Task: estimate the HSE06 result for chalcopyrite AgAlSe2 in I-42d (-1% uniaxial strain along [001]).
Answer: mean atomic volume 24.7 Å³/atom
When unstrained AgAlSe2 (I-42d) is measured, the volume is 23.83 Å³/atom (diffraction).

Q: What does GGA-PBEsol give for rhenium cobalt silicide (ReCo2Si) in Fm-3m (remark: without LO-TO splitting)?
A: The top zone-centre optical mode is 266 1/cm.

Q: What does r²SCAN give for LiTiNO in Pmmn?
A: The mean atomic volume is 9.1 Å³/atom.

Task: estimate the PET-OMat-S (machine-learned potential) result for CaScAl6 intermetallic in P4/mmm (-3% equibiaxial strain in (001)).
Answer: mean atomic volume 17.7 Å³/atom

Task: estimate the MACE-MPA-0 (machine-learned potential) result for FeCoAl2 intermetallic in I41/amd.
Answer: mean atomic volume 11.6 Å³/atom

Q: What does r²SCAN+D3(BJ) give for Hf2ZrSe4Te2 in Cm (at 2 GPa)?
A: The unit-cell edge length a is 19.68 Å, the b is 3.785 Å, the lattice parameter c is 6.213 Å, the theoretical density is 7.314 g/cm^3, the nearest-neighbor distance averaged over all atoms is 2.692 Å and the minimum first-shell coordination distance d_min of Te is 2.847 Å.

Q: What does r²SCAN give for SrMgAl4 in P6/mmm?
A: The theoretical density is 2.718 g/cm^3, the nearest-neighbor distance averaged over all atoms is 2.854 Å, the unit-cell edge length a is 4.606 Å and the lattice parameter c is 7.311 Å.

Q: What does PET-MAD-S 1.6 (machine-learned potential) give for Cu2ZnTiS2Se2 in Fmm2?
A: The modulus of rigidity (Hill average) is 19.88 GPa, the Young's modulus (Voigt–Reuss–Hill average) is 54.78 GPa, the νH is 0.378, the polycrystalline longitudinal sound velocity is 4.625 km s⁻¹, the speed of sound (shear waves, polycrystal) is 2.050 km s⁻¹ and the Debye temperature from elastic constants is 252.6 K.

Task: estimate the EV93 result for AgTe2O5 in C2/c (-1.6% equibiaxial strain in (001)).
Answer: DOS within ~0.4 eV of EF 0.245 states/eV per atom

Q: What does r²SCAN+rVV10 give for WOBr4 in I4 (-1.5% biaxial strain in the (001) plane)?
A: The average electron effective mass is 0.94 m_0.

Q: What does r²SCAN+D3(BJ) give for C10H6Cl2AuI4N2 in P-1 (-3% equibiaxial strain in (001))?
A: The unit-cell edge length a is 6.512 Å, the b is 8.330 Å, the lattice parameter c is 9.077 Å, the theoretical density is 3.531 g/cm^3, the nearest-neighbor distance averaged over all atoms is 1.466 Å and the minimum first-shell coordination distance d_min of H is 1.080 Å.

Q: What does HSE06 give for ZrMoWO8 in Cm (+1.5% uniaxial strain along [010])?
A: The calculated lowest direct bandgap is 4.224 eV.

Task: estimate the GGA-PBEsol result for copper bromide (CuBr) in P63mc (3 GPa).
Answer: mean atomic volume 20.8 Å³/atom
When CuBr (P63mc) at ambient pressure is measured, the volume is 23.77 Å³/atom (diffraction).

Task: estimate the WC result for γ-Au9In4 (biaxially strained by +3% in the (001) plane, cell otherwise fixed).
Answer: DOS within ~0.4 eV of EF 0.260 states/eV per atom

Task: estimate the r²SCAN result for MoIrNi intermetallic in P21/m.
Answer: minimum first-shell coordination distance d_min of Ni 2.584 Å and first-shell Ni bond distance (max.) 2.776 Å

Q: What does SOGGA give for Hg5SSeTe3 in R3m (biaxially strained by +1.6% in the (0001) plane, cell otherwise fixed)?
A: The strain energy is 5.028 meV/atom and the mean biaxial stress (tension positive) is 1.584 GPa.

Q: What does optPBE-vdW give for Cd2InSbO6 in R3?
A: The elastic constant C13 is 89.39 GPa, the elastic constant C33 is 167.6 GPa, the elastic constant C44 is 56.91 GPa, the νH is 0.311, the polycrystalline longitudinal sound velocity is 5.557 km s⁻¹ and the speed of sound (shear waves, polycrystal) is 2.912 km s⁻¹.

Q: What does PBEsol+DMFT give for CaMnSb2 in P4/nmm?
A: The largest screened d-shell local moment in the paramagnetic phase is 4.660 μ_B and the maximum instantaneous local moment of a d shell is 4.699 μ_B.

Task: estimate the GGA-PBEsol result for Rb2GeSb2 in Ibam (remark: doubtful).
Answer: average electron effective mass 0.99 m_0

Q: What does SCAN give for Hf4ScGaN2 in P-6m2?
A: The DOS within ~0.2 eV of EF is 0.475 states/eV per atom.

Task: estimate the r²SCAN-L result for PdPtNi6 intermetallic in P-6m2 (NSP calculation).
Answer: DOS within ~0.2 eV of EF 3.067 states/eV per atom and energy with respect to the ferromagnetically initialized state 74.89 meV per Ni atom

Q: What does HISS give for Y9Al3SO2 in P-3m1 (+1.5% uniaxial deformation along [0001])?
A: The DOS within ~0.4 eV of EF is 0.589 states/eV per atom.

Task: estimate the rVV10 result for C7H8N4O in P21.
Answer: mean atomic volume 9.2 Å³/atom

Task: estimate the HSE06 result for WNi5Al4 in P4/mmm (-1.5% biaxial strain in the (001) plane) (remark: doubtful).
Answer: strain energy 2.464 meV/atom

Q: What does GGA-PBEsol give for CoAu2AgIn intermetallic in P3m1?
A: The magnetic moment per atom is 0.25 μB per atom.

Task: estimate the MACE-MPA-0 (machine-learned potential) result for lanthanum cobalt tin nitride (LaCoSnN) in P4/nmm.
Answer: lowest zone-center optical phonon frequency (negative if imaginary) 54.98 1/cm

Task: estimate the r²SCAN+D3(BJ) result for indium selenide (In3Se4) in R-3m (3 GPa).
Answer: dilatation ΔV/V -6.019 %

Q: What does HSE06 give for cubic perovskite PbVO3?
A: The DOS within ~0.2 eV of EF is 0.219 states/eV per atom, the DOS spin polarization near EF is 100 % and the maximum site-projected spin moment is 0.979 μ_B.

Q: What does optPBE-vdW give for rhenium molybdenum telluride (Re2MoTe6) in P-6m2?
A: The mean atomic volume is 28.3 Å³/atom.

Q: What does GGA-PBEsol give for CuCNS in P63mc?
A: The static k value is 5.7.

Task: estimate the PBEsol+D3 result for Mg2Cd2S3Se in R3m.
Answer: average electron effective mass 0.17 m_0

Q: What does r²SCAN give for Mg3Y4Ag intermetallic in P4/mmm (-0.5% equibiaxial strain in (110))?
A: The ε⊥ (normal to the (110) plane) is 0.268 %.